First-principles data

Compound & Space group & Functional & Result & expt. \\
\hline
C5H8O5N2 & P-1 & DFT-HSE06 & theoretical min. direct gap 5.96 eV & - \\
BiLa3Se6 & Pnnm & r2SCANh & theoretical min. direct gap 1.57 eV; theoretical band gap including spin-orbit coupling 1.50 eV; crystal density 6.44 g/cm3; energy relative to competing phases 11 meV per atom & - \\
BaCaTe2 & R-3m & DFT-HSE06 & theoretical min. direct gap 2.94 eV; theoretical band gap including spin-orbit coupling 1.88 eV & - \\
YGd3O6 & Ia-3 & DFT-HSE06 & theoretical min. direct gap 5.35 eV & - \\
GaCuTeSe & I212121 & DFT-HSE06 & theoretical min. direct gap 1.23 eV & GaCuTeSe (I-42d): band gap 1.5 eV (film, optical transmittance and reflectance) \\
Mg2SiO4 & Pbam & DFT-HSE06 & theoretical min. direct gap 6.58 eV; crystal density 3.81 g/cm3; energy relative to competing phases 171 meV per atom & Mg2SiO4 (forsterite, Pnma): band gap 8.4 eV (single crystal); Mg2SiO4 (phase not stated): density 3.21 g/cm³ (orthorhombic) \\
SnZn2SiN4 & Pc & DFT-HSE06 & theoretical min. direct gap 3.00 eV & - \\
InCdLiSe3 & P21 & DFT-HSE06 & theoretical min. direct gap 2.28 eV & - \\
ordered Ba0.2Sr0.8O & C2/m & DFT-HSE06 & theoretical min. direct gap 4.45 eV; theoretical band gap including spin-orbit coupling 4.36 eV; crystal density 5.26 g/cm3; energy relative to competing phases 16 meV per atom & - \\
ordered Mg0.8Hg0.2S & I4/m & DFT-HSE06 & theoretical min. direct gap 2.11 eV & - \\
3R-MoS2 & R3m & HSE06+D3 & theoretical min. direct gap 2.35 eV; theoretical band gap including spin-orbit coupling 1.21 eV; crystal density 5.34 g/cm3; energy relative to competing phases -259 meV per atom & density 5.0098 g/cm³ (3R, single crystal) \\
HfZn12Ge5O24 & P1 & r2SCANh & theoretical min. direct gap 3.73 eV; theoretical band gap including spin-orbit coupling 3.73 eV; crystal density 5.05 g/cm3; energy relative to competing phases 39 meV per atom & - \\